face-centered cubic palladium, (001) plane strained biaxially by +2.25% by r2SCAN => atomic volume 15.0 Å^3/atom; vs observed: unstrained Pd (Fm-3m): volume 14.75 Å³/atom (diffraction)
scheelite strontium tungstate by PBE => atomic volume 15.3 Å^3/atom
D022 TaNi₃ by r2SCAN => atomic volume 12.0 Å^3/atom; vs observed: volume 12.26 Å³/atom (diffraction)
AlB2-type yttrium diboride by WC => atomic volume 11.9 Å^3/atom; vs observed: volume 11.98 Å³/atom (diffraction)